{"compound": "TaTe3", "space_group": "Cmcm", "method": "r2SCAN+D4", "modulus of rigidity (G) [GPa]": 25, "Young's modulus E [GPa]": 62}
{"compound": "Cu3SbTe4", "space_group": "I-42m", "system": "B interstitial", "method": "r2SCAN+rVV10", "E_bind (single B interstitial) [eV]": -2.04, "change in cell volume induced by one extra boron atom [Å^3]": 8.2, "M_tot(host cell + one B atom) − M_tot(host cell) [μB]": 0.00}
{"compound": "Th2CN", "space_group": "R-3m", "method": "DFT-PBEsol", "cell volume per atom [Å^3/atom]": 17.9}
{"compound": "Ga2Co15Ce2", "space_group": "R-3m", "method": "DFT-r2SCAN", "bulk modulus B [GPa]": 156}
{"compound": "Ti12Sn3O29(CO3)", "space_group": "P1", "system": "no spin", "method": "r2SCANh", "ρ [g/cm^3]": 4.78}
{"compound": "B1 PbS", "method": "r2SCAN+rVV10", "cell volume per atom [Å^3/atom]": 26.2, "measured": "volume = 25.98 Å³/atom (200 K, diffraction)"}
{"compound": "AlGaTe3", "space_group": "Cc", "method": "DFT-r2SCAN", "cell volume per atom [Å^3/atom]": 32.3}
{"compound": "B2O3", "space_group": "R-3c", "method": "DFT-HSE06", "calculated lowest direct bandgap [eV]": 8.40}